compound & symmetry & case & method & remark & result & lab value \\
\hline
anti-Ruddlesden–Popper As$_{2}$Ca$_{4}$O & I4/mmm & spin-restricted & r2SCAN & - & bulk modulus B 62 GPa & - \\
rhombohedral Cr$_{3}$MnS$_{6}$ & R3 & - & r2SCAN & - & net magnetic moment μ 1.30 μB/atom & - \\
rhombohedral AsCZr$_{2}$ & R-3m & - & r2SCAN & - & V/N 16.5 Å3/atom & - \\
orthorhombic CaCl$_{2}$ & Pnnm & - & r2SCAN+rVV10 & - & V/N 27.4 Å3/atom & volume 28.09 Å³/atom (diffraction) \\
rhombohedral Cu$_{11}$S$_{8}$ & R3m & - & r2SCAN & - & crystallographic density D$_{x}$ 5.23 g cm⁻³; energy above the lowest-energy combination of other phases 37 meV/atom; atomization energy per atom 3.73 eV/atom; DOS at the Fermi level 0.61 per eV per atom & - \\
monoclinic Br$_{4}$HgRb$_{2}$ & P2$_{1}$ & - & r2SCAN+rVV10 & - & crystallographic density D$_{x}$ 4.47 g cm⁻³; atomization energy per atom 2.57 eV/atom & - \\
Li2NiTiO4 & I4/mmm & - & r2SCAN+U & - & computed energy band gap 2.31 eV & - \\
monoclinic K$_{2}$VF$_{5}$·H$_{2}$O & C2/c & - & r2SCAN+U & the magnetic order is undecided & maximum magnetic moment on an individual atom 1.52 μB; magnetization 0.16 T; FM stabilisation energy against the most favourable competing order 0.0 meV per magnetic atom & - \\
CsLuMo2O8 & Pccm & - & r2SCAN & - & net magnetic moment μ 0.00 μB/atom & - \\
hexagonal LiSnY & P-62m & - & r2SCAN & - & net magnetic moment μ 0.00 μB/atom & - \\
Rb2K5Br7 & Immm & - & r2SCAN+rVV10 & - & net magnetic moment μ 0.00 μB/atom & - \\
half-Heusler LuPtSb & F-43m & - & HSE06 & - & net magnetic moment μ 0.00 μB/atom & - \\
orthorhombic F$_{4}$Pt & Cmce & - & r2SCAN+rVV10 & - & shear modulus G 21 GPa; E-modulus 57 GPa & - \\
cubic CZn$_{2}$ & Pn-3m & - & r2SCAN & - & E$_{form}$ 0.56 eV/atom & - \\
HfRuPt2 & P4/mmm & - & r2SCAN & - & V/N 15.6 Å3/atom & - \\
tetragonal Br$_{4}$SeTl$_{2}$ & I4/mmm & - & HSE06 & - & computed smallest valence-to-conduction band separation at the same k-point 2.58 eV & - \\
Ag3TaS4 & Pmn21 & - & HSE06 & - & computed energy band gap 2.41 eV & - \\
monoclinic ClIPd & Pc & - & r2SCAN+rVV10 & - & E$_{form}$ -0.46 eV/atom & - \\
α-CeIr$_{2}$Si$_{2}$ & - & - & PBE & - & maximum magnetic moment on an individual atom 0.49 μB; magnetization 0.07 T; absolute spin polarisation at the Fermi level 34 %; FM stabilisation energy against the most favourable competing order 6 meV per magnetic atom & - \\
tetragonal AsMnPt & P4/nmm & - & r2SCAN & - & V/N 16.5 Å3/atom & - \\
triclinic CrF$_{4}$OW & P-1 & - & r2SCAN+U & - & E$_{form}$ -2.53 eV/atom & - \\
Mg2MnO4 & P4122 & - & r2SCAN+U & the magnetic order is undecided & maximum magnetic moment on an individual atom 2.62 μB; magnetization 0.49 T; FM stabilisation energy against the most favourable competing order 0.0 meV per magnetic atom & - \\
orthorhombic As$_{2}$Ca$_{2}$Mn & Ibam & - & r2SCAN & - & V/N 24.0 Å3/atom & - \\
1T-LiS$_{2}$V & - & - & r2SCAN & - & crystallographic density D$_{x}$ 3.21 g cm⁻³; energy above the lowest-energy combination of other phases -38 meV/atom; atomization energy per atom 4.41 eV/atom; DOS at the Fermi level 0.11 per eV per atom & - \\